Within DFT-r2SCAN, GdFeNiCu (R3m) is found to have a volume of 15.5 Å³ per atom.
Ca2CuN (Cmcm, orthorhombic) was studied in DFT-r2SCAN, where its volume equals 19.1 Å³ per atom.
Sc2Ti3O9 (C2/c) was studied in DFT-r2SCAN, where its volume equals 10.9 Å³ per atom.
BiGa2Ge4SbTe12 (P1, triclinic) was studied in r²SCAN+rVV10, where its volume equals 31.2 Å³ per atom.
Lu2SnC (R-3m, rhombohedral) was studied in DFT-r2SCAN, where its volume equals 20.5 Å³ per atom.
Ag3O (P-31m, trigonal) was studied in r²SCAN+rVV10, where its volume equals 15.0 Å³ per atom. Measurements on it find a volume of 15.16 Å³/atom (diffraction).
Within HSEsol, LuBi3O6 (R3) is found to have a volume of 15.2 Å³ per atom.
RbK3Ta4O12 (P4/mmm, tetragonal) was studied in DFT-r2SCAN, where its volume equals 12.8 Å³ per atom.
Sr3MgSi2O8 (C2/c) was studied in DFT-r2SCAN, where its volume equals 12.8 Å³ per atom. Experimentally, Sr3MgSi2O8 (P21/c) has a volume of 12.78 Å³/atom (diffraction).
Within r²SCAN+rVV10, ThRhPd2 (Pmma, orthorhombic) (NM calculation) is found to have a volume of 17.8 Å³ per atom.
Within rev-vdW-DF2, CuTe5 (P-3m1, trigonal) is found to have a volume of 27.6 Å³ per atom.
Within DFT-r2SCAN, LiBa3Ca4 (R-3m) is found to have a volume of 48.7 Å³ per atom.
Within r²SCAN+U, CuBe2CoO4 (P-3m1, trigonal) is found to have a volume of 8.3 Å³ per atom.
KNaNi2O4 (P1) was studied in DFT-HSE06, where its volume equals 13.8 Å³ per atom.
YVO4 (I41/amd) was studied in DFT-r2SCAN, where its volume equals 13.3 Å³ per atom. Experiment gives it a volume of 13.28 Å³/atom (diffraction).
SrCa(O2)2 (C2, monoclinic) was studied in DFT-r2SCAN, where its volume equals 13.8 Å³ per atom.